compound	space group	case	measured	method	remark	result
CoFeSi4	R-3m	-	-	SCAN	-	calculated VBM–CBM gap 0.00 eV
Ba3HfSn2O9	P4/mmm	on the lattice of Sr3HfSn2O9	-	DFT-PBEsol	-	⟨d_NN⟩ 2.202 Å; ⟨d⟩ from the Ba site to its 12 NNs 2.881 Å
InMn3SbTi3	Amm2	-	-	DFT-PBEsol	doubtful	longest Ti bond length in the first coordination shell 3.166 Å
Be4HfSi4Ti3	P2/m	-	-	WC	-	density of states N(E) averaged over approximately E_F ± 0.4 eV 0.273 states/eV per atom
Mn5S8	C2/m	-	-	DFT-PBE	-	net magnetic moment μ 0.17 Bohr magnetons per atom
Pb4SnTe5	I4/mmm	-	-	revTPSS	-	volume 33.7 Å^3/atom
R8 tin	-	pressure: 2.5 GPa	Sn (I41/amd) at ambient pressure: volume 27.06 Å³/atom (298 K, diffraction)	PET-OMat-S (machine-learned potential)	-	volume 30.3 Å^3/atom
In6P3As2Sb	P-4m2	at 8 GPa	-	DFT-PBE	-	calculated min. direct gap 0.428 eV